DFT results

crystal; symmetry; system; method; remark; result; experimental value
SrAu₂Se₂ (strontium gold selenide); I4₁/amd; -; r²SCAN; -; K0 36 GPa; -
Cu₂Ga₂SeS₃; C2; -; r²SCAN; -; K0 81 GPa; -
Zr3GaO; Cmcm; -; r²SCAN; -; enthalpy of formation -1.5 eV per atom; -
Nb₅Ge₃B; P6₃/mcm; -; r²SCAN; -; "shear modulus of elasticity 120 GPa; Young's modulus of elasticity 299 GPa"; -
ordered FeGa₀.₂Al₀.₈(001) surface; P4/mmm; -; RPBE; -; "H adsorption energy (RPBE) -0.13 eV; adsorption energy of OH calculated with the RPBE functional -0.24 eV; RPBE-calculated ΔE_ads(H) − ΔE_ads(OH) 0.11 eV"; -
Ca₃Al₈RhO₁₆ (calcium aluminum rhodium oxide); Cm; temperature: 600, phases: crystal; r²SCAN; -; mean atomic volume of the crystalline phase from first-principles MD at 600 K 10.45 A^3/atom; -
Be2GeSiN4; I-4; V on Si's site; r²SCAN, against HSE06's band edges; -; "donor energy level below the bottom of the conduction band 2.13 eV; defect acceptor level above the valence band edge 3.62 eV; depth of the deepest CTL from the closest band edge 2.13 eV"; -
CuIn₃Sb₂Te₂; C2; -; HSE; -; calculated E_gap 0.6 eV; -
InRuO4; I41md; (100) surface; r²SCAN; -; vacuum work function 6.3 eV; -
SrRhSb (strontium rhodium antimonide); Pnma; -; r²SCAN; -; "specific surface energy of the easiest face in its most favourable termination 0.50 J m-2; work function ϕ of the energetically favoured termination of the easiest-to-form crystal face 2.30 eV"; -
chalcopyrite silver indium telluride; -; spin polarisation off; r²SCAN+rVV10; -; calculated E_gap 0.5 eV; AgInTe2 (I-42d): band gap = 0.96 eV
NaCrTe2; P-3m1; (10-12) surface; r²SCAN; -; "E_ads(H) from r2SCAN 0.72 eV; E_ads of OH (r2SCAN) 0.244 eV; ΔE(H*) − ΔE(OH*) computed with r2SCAN 0.48 eV"; -
PbHgB4C16N16; P-3m1; -; HSE06 with spin-orbit coupling; -; "Rashba-like share of the spin pattern at the bottom of the conduction band (HSE06 hybrid functional) 0.00 %; valley splitting Δv of the valence band edge at the HSE06 level 0.000 meV; Eg^dir − Eg (HSE06+SOC) 0.00 eV"; -
Nd₅AsS₄(001) surface; I4/mmm; -; r²SCAN; on the second side of (001), next to Nd; "DFT-r2SCAN reaction barrier for NH₃ dissociation from the adsorbed molecular precursor 1.69 eV; Ea(NH₃(g) dissociative adsorption, r2SCAN) 0.99 eV; energy of dissociatively adsorbed NH₃ with adjacent fragments, using the r²SCAN functional -0.41 eV; r2SCAN transition-state energy for NH₃ dissociation 0.986 eV"; -
lithium thioantimonate; Pmn2₁; -; HSE06+D3; -; average volume per atom 20 A^3/atom; -
GeTe₃; P1; -; r²SCAN+rVV10; -; "mass density 6.07 g/cm³; E_hull (compound itself excluded from the hull) 72 meV/atom; cohesive energy per atom 2.86 eV per atom"; -
BaSrZr₂O₆ (barium strontium zirconium oxide); Cmmm; -; r²SCAN; -; "shear modulus of elasticity 96 GPa; Young's modulus of elasticity 239 GPa"; -
CdZnSeS; R3m; -; r²SCAN; -; "mass density 5.01 g/cm³; E_hull (compound itself excluded from the hull) 86 meV/atom; cohesive energy per atom 2.79 eV per atom"; -
HfZrN; Pmn21; (012) surface; RPBE; on the Hf side of (012), with the saddle 2.59 eV below the gas; dissociative adsorption barrier of gas-phase N₂ (RPBE) 0.00 eV; -
Ag₆CdBr₈ (silver cadmium bromide); Fm3̄m; -; r²SCAN+rVV10; -; magnetic moment per atom 0.0 μ_B/atom; -
Ti₈Si (titanium silicide); C2/m; spin polarisation off; r²SCAN; -; calculated E_gap 0.0 eV; -
V₆SnAs (vanadium tin arsenide); Pm3̄; -; r²SCAN; -; average volume per atom 14 A^3/atom; -
NbPdGe (niobium palladium germanide); Pnma; -; r²SCAN; -; "shear modulus of elasticity 66 GPa; Young's modulus of elasticity 177 GPa"; -
Zr₄Zn₂N (zirconium zinc nitride); Fd3̄m; (110) surface; r²SCAN+rVV10; -; surface formation energy 2.2 J m-2; -
PZT 20/80; Cmm2; -; r²SCAN+rVV10; -; calculated E_gap 2.2 eV; -
Sr₂₄Nb₁₅O₆₀(PO₄); R3m; -; HSE; -; calculated band gap including spin-orbit coupling 5.83 eV; -
OsGe (osmium germanide); P2₁3; -; r²SCAN; -; "shear modulus of elasticity 72 GPa; Young's modulus of elasticity 193 GPa"; -
calcium metavanadate; C2/m; -; DD-r²SCANH; -; calculated E_gap 5.7 eV; -
ordered Cd₀.₇₅Zn₀.₂₅O; Pmn2₁; -; r²SCAN+rVV10; -; average volume per atom 15 A^3/atom; -
MgZn2-type YTc₂; -; -; r²SCAN+rVV10; -; calculated E_gap 0.0 eV; -
DyCuAl3; I4mm; -; revTPSS; -; average volume per atom 18 A^3/atom; -
Sc₂Mg₄C (scandium magnesium carbide); R3̄m; -; r²SCAN; -; "shear modulus of elasticity 20 GPa; Young's modulus of elasticity 53 GPa"; -